1. Mg3Nb2O8 (space group C2/m): DFT (PBEsol) bulk modulus K 115 GPa
2. ScNi2 (space group Fd-3m): AM05 mean atomic volume 13.2 Å³ per atom [experimental value: volume 13.84 Å³/atom (diffraction)]
3. TaRuAgO6 (space group P312): r2SCAN meta-GGA a-axis lattice constant 5.189 angstrom, c-axis lattice parameter 4.726 angstrom, density 7.323 g/cm3, mean nearest-neighbour distance 1.988 angstrom
4. Rb4AgI5 (space group Immm): HSE06 hybrid DFT calculated smallest direct gap 3.476 eV
5. CdO (space group Fm-3m), +2.25% uniaxial strain along [001]: PET-OMAD-S (machine-learned potential) mean atomic volume 13.1 Å³ per atom [experimental value: unstrained CdO (Fm-3m): volume 12.94 Å³/atom (diffraction)]
6. TiMnSb (space group P4/nmm): N12 calculated bandgap 0.00 eV
7. AuPbBi (space group P3m1), -1% biaxial strain in the (0001) plane: MS0 mean atomic volume 27.9 Å³ per atom
8. Na2MnF6 (space group P-31m): DFT (PBEsol) Voigt–Reuss–Hill shear modulus 23.78 GPa, Hill Young's modulus EH 60.59 GPa, largest local spin magnetic moment μ_spin 2.489 μ_B, Poisson's ratio (Voigt–Reuss–Hill average) 0.274, polycrystalline longitudinal sound velocity 4.909 km s⁻¹, S-wave velocity of the polycrystalline material 2.740 km s⁻¹
9. MnSi (space group Pm-3m): DFT-LDA bulk modulus K 260 GPa [experimental value: MnSi (P213): bulk modulus 167 GPa (X-ray diffraction in a diamond anvil cell)]
10. TiPt6Sn (space group P4/mmm): r2SCAN+rVV10 near-Fermi-level density of states (DOS, window half-width ≈ 0.2 eV) 0.315 states/eV per atom
11. C6H6F8O6 (space group C2/c): HSE06+D3(BJ) calculated bandgap 6.62 eV
12. Pd5Cu (space group Cmmm), +1.5% biaxial strain in the (001) plane, other dimensions held: r2SCAN meta-GGA (remark: doubtful: two programs disagree under PBEsol) E_strain 7.310 meV per atom
13. Sc5In3 (space group P63/mcm): r2SCAN meta-GGA (remark: doubtful: it includes the strain energy of another functional's geometry) relative energy vs. the P4/mmm polymorph -50.55 meV per atom
14. Pb2ZnOsO6 (space group I4/m): HSE06 hybrid DFT calculated bandgap 0.00 eV
15. TiMo3S2Te6 (space group P3m1), at 4.5 GPa: rSCAN near-Fermi-level density of states (DOS, window half-width ≈ 0.4 eV) 0.309 states/eV per atom
16. PtCoAl (space group C2/m): DFT (PBEsol) density 12.05 g/cm3, mean nearest-neighbour distance 2.548 angstrom, a-axis lattice constant 8.025 angstrom, b-axis lattice constant 3.834 angstrom, c-axis lattice parameter 5.157 angstrom, lattice angle β of the conventional cell 102.7 °
17. Sr2HgGe (space group Fm-3m): revTPSS (remark: doubtful: the gap is so narrow that the bands may be crossed or inverted) calculated bandgap 0.02 eV
18. COSe (space group R3m): DSH calculated bandgap 7.51 eV
19. Sc3AgZn2 (space group P-3m1): MS-B86bl mean atomic volume 19.4 Å³ per atom
20. LiScTaCoCu2Al3 (space group Pm), +1.6% biaxial strain in the (001) plane, other dimensions held: HSE06 hybrid DFT calculated bandgap 0.00 eV
21. Au2CuSbS4 (space group I-42m): r2SCAN meta-GGA density 6.663 g/cm3, mean nearest-neighbour distance 2.363 angstrom, a-axis lattice constant 5.498 angstrom, c-axis lattice parameter 11.67 angstrom, average distance from the Au site to its 4 nearest neighbors 2.484 angstrom
22. BaSrCa2Se8 (space group P422): SCAN calculated smallest direct gap 1.673 eV
23. Cu2HgSiS4 (space group Pmn21): HSE06 hybrid DFT calculated bandgap 1.67 eV
24. PdNb2O6 (space group C2/m): PET-OMat-S (machine-learned potential) minimum optical phonon frequency ω_min at the Γ point (imaginary modes negative) -201.8 1/cm